Simulation summary

inverse Heusler GaCoFe2 by AM05 → total magnetic moment per atom 1.25 μB/atom; vs measured: GaCoFe2 (L2_1, Fm-3m): saturation moment per atom 1.27 μB
half-Heusler BiPtLu by rVV10 → longitudinal elastic wave velocity 3.30 km s⁻¹, transverse acoustic velocity 1.69 km s⁻¹, characteristic Debye temperature Θ 191 K; vs measured: Debye temperature 190 K (cubic half-Heusler, calorimetric, specific heat)
vulcanite cupric telluride by rVV10 → longitudinal elastic wave velocity 2.73 km s⁻¹, transverse acoustic velocity 1.46 km s⁻¹, characteristic Debye temperature Θ 165 K
CaTiSiO5 (C2/c) by revTPSS, Reuss's bound, as under hydrostatic pressure → bulk modulus B_0 122 GPa; vs measured: bulk modulus 131.4 GPa (titanite A2/a, isothermal, high-pressure A2/a phase, fit to data above 3.6 GPa, K' fixed at 4, high-pressure X-ray diffraction)
aluminium (Al) by GGA-PBE → G (polycrystalline average) 29.9 GPa, isotropic Young's modulus 79.7 GPa, isotropic Poisson ratio ν 0.331, elastic stiffness constant C11 113 GPa, elastic stiffness constant C12 61.3 GPa, elastic stiffness constant C13 61.3 GPa; vs measured: shear modulus 25 GPa, Young's modulus 70 GPa (thin rod), Poisson's ratio 0.34 (pure, soft), C11 108.2 GPa (fcc), C12 61.3 GPa (cubic, single crystal, 298 K)
Sn2Ir (Fm-3m, cubic) by optB88-vdW → ΔH_f -0.25 eV per atom
Cs2Sb (Pnma) by GGA-PBEsol (remark: it relaxed far from the starting structure) → ΔH_f -0.45 eV per atom
InMnNi2 (Fm-3m, cubic) by vdW-DF3-opt2 → average volume per atom 13.5 Å3/atom; vs measured: volume 14.01 Å³/atom (diffraction)
layered caesium antimony iodide, r2SCAN+rVV10 optimized structure by PBEsol-1/2 → calculated direct band gap 2.26 eV
naquite (iron monosilicide) by revPBE+D3 (remark: without LO-TO splitting) → ω_max(Γ) 501 cm⁻¹; vs measured: highest zone-centre phonon 436 cm⁻¹ (cubic B20, Raman scattering)
δ-molybdenum mononitride (P6_3mc, hexagonal) by LDA → length of lattice vector a 5.650 Å, lattice constant c 5.591 Å; vs measured: a = 5.725, c = 5.608 Å (hexagonal, superstructure cell with doubled axes)
FeSb2O4 (P42/mbc) by BLYP → length of lattice vector a 8.917 Å, lattice constant c 6.075 Å; vs measured: a = 8.596, c = 5.91 Å (300 K, X-ray powder diffraction)
BaLiB9O15 (R-3c, rhombohedral), geometry: r2SCAN by r²SCANh → calculated band-gap energy 7.10 eV
Cd3As2 (I41/acd) by PBE0 → length of lattice vector a 12.818 Å, lattice constant c 25.397 Å; vs measured: a = 12.67, c = 25.48 Å (α, body-centered tetragonal, single crystal, X-ray Weissenberg photographs)
Er3Al5O12 garnet by r²SCAN → longitudinal elastic wave velocity 7.35 km s⁻¹, transverse acoustic velocity 4.25 km s⁻¹, characteristic Debye temperature Θ 639 K; vs measured: Debye temperature 630 K
praseodymium scandium oxide (PrScO3) (Pnma, orthorhombic) by HSE06 → high-frequency dielectric constant ε_∞ 4.26
triuranium silicide (U3Si) (I4/mcm, tetragonal) by SCAN → ΔH_f -0.16 eV per atom; vs measured: formation enthalpy -22 kcal/mol (298 K)
defect chalcopyrite zinc selenogallate (I-4, tetragonal) by HSE06 → lattice constant c 10.961 Å; vs measured: a = 5.496, c = 10.99 Å (thiogallate)
nickelous oxide (NiO) (Fm-3m, cubic) by BLYP → bulk modulus B_0 174 GPa; vs measured: bulk modulus 191 GPa
alpha-trimagnesium dibismuthide by SCAN → G (polycrystalline average) 16.8 GPa, isotropic Young's modulus 44.3 GPa, isotropic Poisson ratio ν 0.320, elastic stiffness constant C11 68.0 GPa, elastic stiffness constant C12 35.4 GPa, elastic stiffness constant C13 22.0 GPa; vs measured: shear modulus 13.4 GPa (resonant ultrasound spectroscopy), Young's modulus 36 GPa (by resonant ultrasound spectroscopy)
scheelite lutetium lithium fluoride by AM05 → elastic stiffness constant C33 164 GPa, elastic stiffness constant C44 39.4 GPa, elastic stiffness constant C66 22.3 GPa
PtLa (Cmcm, orthorhombic) by rev-vdW-DF2 → length of lattice vector a 3.956 Å, b-axis lattice constant 11.108 Å, lattice constant c 4.548 Å; vs measured: a = 3.974, b = 11.037, c = 4.558 Å (on the paper's own axes)
cadmium(II) telluride (CdTe), r2SCAN+rVV10 optimized structure by GLLB-SC → calculated direct band gap 1.41 eV; vs measured: band gap 1.43 eV (zincblende, 298 K)
rock-salt manganous oxide (Fm-3m, cubic) by SCAN → zone-center transverse-optic mode frequency ω_TO 245 cm⁻¹; vs measured: zone-centre TO phonon 262 cm⁻¹ (rocksalt, 298 K, IR reflectance)